First-principles data

According to r²SCAN+D4, CN2S2Cl2 (Cmme) has a mean atomic volume of 20 A^3/atom.

According to PBE, Mg2Ag (#62) has a ρ_calc of 4.34 g/cm³, a ΔE vs. competing phases of 4 meV/atom, a cohesive energy per atom of 2.02 eV/atom and an electronic DOS g(E_F) of 0.33 per eV per atom.

At the r²SCAN+rVV10 level, HgMnS2 (I-42d) shows a max. atomic moment of 4.09 μ_B, a μ_0M_s of 0.00 T and an energy of the lowest non-ferromagnetic order relative to the ferromagnetic state of -109 meV per magnetic atom.

According to PBE, Rb2Fe2O3F2 (R32) has an enthalpy of formation of -1.9 eV/atom.

According to r²SCAN, CoZn3 (#221) has a magnetization M of 0.0 μ_B/atom.

According to PBE, KNa2Cu3As2 (#166) has a ρ_calc of 4.13 g/cm³, a ΔE vs. competing phases of -26 meV/atom and a cohesive energy per atom of 2.78 eV/atom.

At the r²SCANh level, RbMg2Se2Br (#44) shows an enthalpy of formation of -1.6 eV/atom.

According to r²SCAN+U, Ni2Co2O5 (#12) has a max. atomic moment of 1.65 μ_B, a μ_0M_s of 0.00 T and an energy of the lowest non-ferromagnetic order relative to the ferromagnetic state of -79 meV per magnetic atom.

At the r²SCAN level, Re7B3 (#186) shows a ρ_calc of 18.63 g/cm³, a ΔE vs. competing phases of 12 meV/atom, a cohesive energy per atom of 7.38 eV/atom and an electronic DOS g(E_F) of 0.47 per eV per atom. Measurements on it find a density of 18.629 g/cm³ (X-ray).

At the r²SCAN level, Re2MnB2 (#71) (remark: the magnetic order is undecided) shows a max. atomic moment of 1.66 μ_B, a μ_0M_s of 0.36 T, an absolute DOS spin polarization at E_F of 2 % and an energy of the lowest non-ferromagnetic order relative to the ferromagnetic state of 2 meV per magnetic atom.

According to HSE06, TlRhSn2S6 (P-31m) has a theoretical band-gap energy of 1.9 eV.

At the r²SCAN+U+rVV10 level, LiMnO2 (#8) shows a ρ_calc of 3.93 g/cm³ and a ΔE vs. competing phases of 51 meV/atom. As measured, LiMnO2 (orthorhombic, Pmmn) has a density of 4.2 g/cm³.

According to PBE+U, KCr2F6 (#8) has a magnetization M of 0.8 μ_B/atom.

At the r²SCAN+rVV10 level, VO(PO4) (#129) shows a mean atomic volume of 11 A^3/atom. In experiments on VO(PO4) (Pnma), the volume is 11.87 Å³/atom (diffraction).

At the PBE level, PbVOF5 (#79) shows a ρ_calc of 3.82 g/cm³ and a cohesive energy per atom of 4.73 eV/atom.

According to r²SCAN, FeCr5S8 (C2/m) has a mean atomic volume of 17 A^3/atom.

At the PBEsol level, Rh8IrAg3Zn12 (#139) shows a magnetization M of 0.0 μ_B/atom.

At the r²SCAN level, BaPd (#62) shows a mean atomic volume of 31 A^3/atom.

At the optB86b-vdW level, Rb2Au2P2Se6 (#12) shows a mean atomic volume of 28 A^3/atom.

At the r²SCAN level, AcAl2Ge2 (#139) shows a mean atomic volume of 22 A^3/atom.

According to r²SCAN+rVV10, Mg3Ge2O5(OH)4 (#157) has a mean atomic volume of 10 A^3/atom.

At the r²SCAN+rVV10 level, Rb3LuCl6 (#14) shows a mean atomic volume of 32 A^3/atom.

According to r²SCAN, Co3AlS8 (#148) has a max. atomic moment of 1.31 μ_B, a μ_0M_s of 0.26 T, an absolute DOS spin polarization at E_F of 100 % and an energy of the lowest non-ferromagnetic order relative to the ferromagnetic state of 24.6 meV per magnetic atom.

According to r²SCAN, ScBe4C2N (#164) has a magnetization M of 0.0 μ_B/atom.

At the r²SCAN level, Ba2SrNb2O8 (#12) shows a mean atomic volume of 17 A^3/atom.

According to r²SCAN, Mn2Fe2Cu (#129) has an enthalpy of formation of 0.0 eV/atom.

According to HSE06, Cs3Ba2SbBr4 (R-3m) has a theoretical lowest direct bandgap of 1.69 eV.

According to r²SCAN, LiScPb (#216) has a magnetization M of 0.0 μ_B/atom.

At the r²SCAN level, Ca3Ni5Ga (#74) shows a theoretical band-gap energy of 0.0 eV.

According to r²SCAN, of the electrons alone, at long wavelengths, NaBaAs (#62) has a refractive index of 2.800 and an optical anisotropy Δn of 0.033.

According to PBE, CsAlF4 (I41/a) has a mean atomic volume of 21 A^3/atom. In experiments on CsAlF4 (P-62m), the volume is 16.12 Å³/atom (diffraction).

At the r²SCAN level, FeCoRuGe (#11) shows a ρ_calc of 9.52 g/cm³, a ΔE vs. competing phases of 90 meV/atom, a cohesive energy per atom of 5.05 eV/atom and an electronic DOS g(E_F) of 0.31 per eV per atom.